Simulation summary

Cs2RhBr5 (P4/mmm, tetragonal), constrained to the Cs2RhCl5 lattice by SCAN+rVV10 (remark: doubtful) → density of states within about 0.2 eV of the Fermi level 0.621 states/eV per atom
TiFe2Cd (P4/mmm, tetragonal) by MACE-MPA-0 (machine-learned potential) → bulk modulus 125 GPa
GaBiTe2 (R-3m) by r2SCANh (remark: doubtful) → computed band gap 0.53 eV
Zr2NbReS8 (Imm2) by HSE06+D3(BJ) → volume 19.0 Å³/atom
TaCo4Au (F-43m, cubic), spin-unpolarized by HSEsol → computed band gap 0.00 eV
CdCrSi4O10 (P4/ncc, tetragonal) by PBEsol → bulk modulus 116 GPa
ZrV3O6 (R-3, rhombohedral) by MACE-MPA-0 (machine-learned potential) → elastic constant C44 48.81 GPa, Poisson's ratio (Hill average) 0.339, longitudinal speed of sound in a polycrystal 6.658 km/s, transverse speed of sound in a polycrystal 3.285 km/s, elastic Debye temperature 458.0 K
Ti5Se4 (I4/m) by PBEsol → volume 17.5 Å³/atom
Cd3Zn2SSe4 (R3m) by TASK → computed smallest direct gap 2.109 eV
Ag2ZnAsSeS3 (Cm, monoclinic), Cm configuration, 67% heteroatomic pairs by PET-OMAD-S (machine-learned potential) → volume 22.2 Å³/atom
RuO4 (C2/c, monoclinic) by TM → computed band gap 2.76 eV
C6H12N2PdS4 (P-1, triclinic) by rVV10 → hole mass (harmonic mean over directions) 2.383 m_e
B4N3Sb (Amm2) by PET-OMAD-S (machine-learned potential) → formation energy -0.24 eV/atom
Ba2Zr2N5 (P4/mmm, tetragonal) by PBEsol → formation energy -0.90 eV/atom
C4H12Si (Pnma), at 4 GPa by HSE06+D3 → computed band gap 7.94 eV
elpasolite Cs2NaSmCl6, at 4 GPa by r2SCAN → density of states within about 0.2 eV of the Fermi level 0.818 states/eV per atom, spin polarisation near the Fermi level 100 %, largest spin moment on one atom 4.963 μB
LaNiO2 (P4/mmm, tetragonal), at 5 GPa by PBEsol → computed band gap 0.00 eV
Sr2MgAl3 (Cm) by optB88-vdW → density of states within about 0.2 eV of the Fermi level 0.486 states/eV per atom
chalcopyrite CuBSe2 (I-42d), +0.5% biaxial strain in the (100) plane by PBEsol → onset of strong absorption (10 per μm) 2.414 eV, reflectance at 589 nm 35.31 %, refractive index at 589 nm 3.927, extinction coefficient at 589 nm 0.077, refractive index at 193 nm 2.566, extinction coefficient at 193 nm 2.126
ordered Si0.5Ge0.25Sn0.25 (Pmm2, orthorhombic), +3% equibiaxial strain in (001) by r2SCAN → volume 24.9 Å³/atom
C2H6N10O2 (P-1, triclinic), at 6 GPa by HSE06+D3(BJ) → volume 7.5 Å³/atom [measured: C2H6N10O2 (P-1) at ambient pressure: volume 8.77 Å³/atom (298 K, diffraction)]
Ag8In3Sb (R3m, rhombohedral) by HSE06 → formation energy 0.02 eV/atom
AgInVF6 (F-43m, cubic) by PET-OMat-S (machine-learned potential) → volume 18.2 Å³/atom
Ge2Si3C7 (Amm2, orthorhombic) by optPBE-vdW → volume 14.2 Å³/atom
gamma-glycine (C2H5NO2), at 1 GPa by rVV10 → volume 7.5 Å³/atom [measured: C2H5NO2 (P32) at ambient pressure: volume 7.79 Å³/atom (173 K, diffraction)]
Hf2SnSe6 (C2/m), +3.6% shear strain between [010] and [100] by r2SCAN+rVV10 → mean distance to the nearest neighbour 2.649 Å, shortest distance from Hf to its first shell of neighbours 2.636 Å, longest distance from Hf to its first shell of neighbours 2.736 Å
SiPd2 (I4/mmm), +3.38% shear strain between [100] and [001] by PBEsol → density of states within about 0.2 eV of the Fermi level 0.351 states/eV per atom, energy relative to the unstrained cell 3.506 meV/atom, shear stress 2.399 GPa
IrAgZnGa (F-43m, cubic) by r2SCAN → density of states within about 0.2 eV of the Fermi level 0.364 states/eV per atom, mean Fermi velocity 8.555 10⁵ m/s, shear modulus (Hill average) 34.13 GPa, Young's modulus (Hill average) 95.89 GPa, elastic constant C11 180.2 GPa, elastic constant C12 162.2 GPa
2H-NbSe2 (P63/mmc) by r2SCAN+D3(BJ) (remark: doubtful: a label or description may not fit the structure that was computed) → volume 22.2 Å³/atom [measured: volume 21.44 Å³/atom (diffraction)]
Ag2Co5Cu (Cmmm, orthorhombic) by HSE06 → computed band gap 0.00 eV
Cu3AsS2Se2 (Fmm2, orthorhombic), +2.4% equibiaxial strain in (100) by CHGNet 0.3.0 (machine-learned potential) → energy relative to the unstrained cell 2.180 meV/atom, mean in-plane stress, positive in tension 0.758 GPa
Cu2SnBi (P-6m2, hexagonal) by N12 (remark: doubtful: it includes the strain energy of another functional's geometry) → energy relative to the P-3m1 order with 50% unlike pairs 0.019 meV/atom